Simulation summary

Formula; Space group; System; observed; Theory; Remark; Calculated band gap [eV]
Zr4CoNi; I422; -; -; HSE06; -; 0.0
K2NaLi3Ni2O4; No. 21; -; -; HSE06; doubtful; 3.3
Ni5Cu; No. 187; (11-20) face, thickness t = 4.9 Å; -; HSE06; -; 0.0
Heusler TiCo2Si; -; (1 1 0) face, thickness t = 8.0 Å; -; r2SCAN; -; 0.0
barium hexafluorostannate (BaSnF6); No. 166; -; -; WC; -; 4.9
Cu3SbTe4; No. 31; (0 1 0) face, thickness t = 14.6 Å; -; HSE06; -; 0.0
La3RhNi2Sn3; No. 189; (10-10) face, thickness t = 12.8 Å; -; HISS; -; 0.0
TlZnCl3; No. 12; (0 0 1) face, thickness t = 9.7 Å; -; HSE12; -; 5.7
Fe2RuB3; R32; -; -; HISS; -; 0.0
chalcopyrite silver aluminium selenide; -; -; band gap 2.55 eV; HSE06; -; 2.4
V3Se4; No. 12; (0 1 0) face, thickness t = 8.3 Å; -; HSEsol; not the ground state; 0.0
Ru2Co2NiSi10; -; (110) film, about 9 Å thick (on the ordered crystal's own axes), with Ir for the outermost Co; -; HSE12; -; 0.0